First-principles data

Formula; Symmetry; Case; measured; Functional; Remark; Volume [Å³ per atom]
Ba5Au2O8; #139; -; -; MACE-MPA-0 (machine-learned potential); -; 18.4
Ga4NAs2Sb; I-4; -; -; PET-MAD-S 1.6 (machine-learned potential); -; 20.6
Mg4SSe2Te; P-4m2; -0.8% uniaxial strain along [110]; -; r²SCAN; -; 27.0
Mg3ZnAl3Ge2; #189; -; -; revTPSS; -; 17.5
LiZn2ScO4; I-42m; -; -; HSE; -; 12.0
La6AsP2Sb3; #12; -; -; r²SCAN; -; 31.8
PdGeSe4; #10; -; -; r2SCAN+rVV10; -; 22.5
MgGa2Te4; P-42m; -; -; GGA-PBEsol; -; 31.4
PdAu2Zn2; #166; at p = 1.5 GPa; -; r²SCAN; -; 15.3
KTlI2; #160; [11-20] axis strained uniaxially by +1.5%; -; r2SCAN+SOC; -; 44.6
Hf2WTiSi4; Pmm2; -; -; HSE; -; 16.3
WRu2Ag; Cmcm; -; -; GGA-PBEsol; -; 14.5
CaF2; Fm-3m; -; volume = 13.50 Å³/atom (100 K, diffraction); PET-OMAD-S (machine-learned potential); -; 13.3
CaAuAlSi2; #119; -; -; GGA-PBEsol; -; 18.4
Cd2Sn2ZnSe5; R3m; -; -; PET-MAD-S 1.6 (machine-learned potential); -; 30.3
LaY2Al9; R-3m; -; -; SevenNet-l3i5 (machine-learned potential); -; 20.3
Sr3In4; #71; -; -; WC; doubtful: it relaxed to a cell whose proportions differ from the given one's by over 8%; 31.7
Ti2Cr; #63; [010] axis strained uniaxially by +1.2%; -; r²SCAN; -; 15.1
TaW2; #63; -; -; PET-OMAD-S (machine-learned potential); -; 16.3
VAg3Cu2; #123; -; -; HISS+SOC; "not the ground state; doubtful"; 15.3
K2S; #62; -; K2S (Fm-3m): volume = 33.65 Å³/atom (diffraction); r²SCAN; -; 30.6
Hg2GeTe4; #82; -; -; vdW-DF3-opt2; -; 32.8
beta-InSe; -; -; -; optB88-vdW; -; 31.0
ZrCu2Ga; #123; -; -; PET-OMAD-S (machine-learned potential); -; 15.1
IrPtRu2Ni4Si4; #107; -; -; GGA-PBEsol; -; 12.2
Al4NPAs2; I-4; -; -; PET-OMAD-S+D3(BJ) (machine-learned potential); -; 17.8
Cd3SnSe4; I-42m; -2% uniaxial strain along [100]; -; GGA-PBEsol; -; 30.2
NaTlS; P3m1; -; -; GGA-PBEsol; -; 26.4
NbVSe5; #62; -; -; GGA-PBEsol; -; 31.6
antiperovskite Ba3SnO; Pm-3m; -; volume = 32.34 Å³/atom (diffraction); LAK; -; 34.1
Pb2CdS2Se; #1; -; -; HSE; -; 27.2
LiVI3; #194; -; -; GGA-PBEsol; not the ground state; 33.9